We ran rev-vdW-DF2 on PtSnReS6 (P3m1) and found that its mean atomic volume is 19.8 Å3/atom.

When WC-type VN (P-6m2) is calculated with r²SCAN, the mean atomic volume is 8.5 Å3/atom. Experimentally, VN (Fm-3m) has a volume of 8.77 Å³/atom (diffraction).

When wurtzite InAs (P63mc) is calculated with LDA, the mean atomic volume is 27.6 Å3/atom. Experimentally, InAs (F-43m) has a volume of 27.79 Å³/atom (diffraction).

We ran MACE-MPA-0 (machine-learned potential) on PbZrO3 (lead zirconium oxide) (Amm2) ((001) plane strained biaxially by +1%) and found that its mean atomic volume is 15.4 Å3/atom. Measurements on unstrained PbZrO3 (Amm2) find a volume of 14.36 Å³/atom (diffraction).

When PtCo3SiGe3 (Pm) is calculated with PBEsol, the mean atomic volume is 13.2 Å3/atom.

When PbGe (lead germanide) (F-43m) (at a pressure of 4.5 GPa) is calculated with PBE, the mean atomic volume is 30.1 Å3/atom.

When TiTaCo6 intermetallic (P4/mmm) (uniaxial strain ∥ [100]: -1.5%) is calculated with SevenNet-0 (machine-learned potential), the mean atomic volume is 11.8 Å3/atom.

When Be3Fe20C6 (beryllium iron carbide) (Fm-3m) is calculated with PBE, the mean atomic volume is 9.5 Å3/atom.

We ran WC on FeSe (iron selenide) (P63/mmc) (at a pressure of 3 GPa) (remark: doubtful) and found that its mean atomic volume is 15.5 Å3/atom. Measurements on FeSe (P4/nmm) at ambient pressure find a volume of 19.68 Å³/atom (293 K, diffraction).

We ran LDA+U on HfWO5 (I4mm) and found that its mean atomic volume is 18.8 Å3/atom.

When ordered KTa0.5Nb0.5O3 (R3m) ((0001) plane strained biaxially by -0.75%) is calculated with LDA, the mean atomic volume is 12.2 Å3/atom.

We ran PBEsol on MoP (P-6m2) (+2.4% biaxial strain in the (0001) plane) and found that its mean atomic volume is 14.6 Å3/atom. When unstrained MoP (P-6m2) is measured, the volume is 14.35 Å³/atom (diffraction).

When KFe2Hg9 intermetallic (P6/mmm) is calculated with MACE-MPA-0 (machine-learned potential), the mean atomic volume is 26.2 Å3/atom.

We ran LDA on ScGa2AlO6 (scandium gallium aluminum oxide) (Cm) ((001) plane strained biaxially by +4.5%) and found that its mean atomic volume is 11.1 Å3/atom.

We ran PET-MAD-S 1.6 (machine-learned potential) on InGaNAs (P3m1) ((0001) plane strained biaxially by +1.6%) and found that its mean atomic volume is 19.4 Å3/atom.

When Cd3In2GeO8 (Cm) is calculated with PBE, the mean atomic volume is 14.4 Å3/atom.

When VSnS4 (vanadium tin sulfide) (Cmmm) is calculated with PBEsol, the mean atomic volume is 20.2 Å3/atom.

When rock salt TaC (Fm-3m) (uniaxial strain ∥ [111]: -2%) is calculated with PBEsol, the mean atomic volume is 10.9 Å3/atom. Measurements on unstrained TaC (Fm-3m) find a volume of 11.04 Å³/atom (diffraction).

We ran PBEsol on GaTaC2 (gallium tantalum carbide) (P63mc) and found that its mean atomic volume is 13.4 Å3/atom.

When ordered Ba0.5Sr0.5TiO3 (P4/mmm) (uniaxial strain ∥ [100]: -2.4%) is calculated with PBEsol, the mean atomic volume is 12.0 Å3/atom.

We ran PBEsol on PbCdSSe (R3m) and found that its mean atomic volume is 23.9 Å3/atom.

When GeHfO4 (F-43m) is calculated with r2SCAN+D3(BJ)-ATM, the mean atomic volume is 25.1 Å3/atom. Experimentally, GeHfO4 (I41/a) has a volume of 10.34 Å³/atom (diffraction).

When cuprite-type Ag2O (Pn-3m) is calculated with LDA, the mean atomic volume is 16.6 Å3/atom. Experimentally, it has a volume of 17.98 Å³/atom (diffraction).

When ordered Ga0.75Al0.25Te0.125Se0.875 (P3m1) (at a pressure of 2 GPa) is calculated with PET-OMat-S+D3(BJ) (machine-learned potential), the mean atomic volume is 23.8 Å3/atom.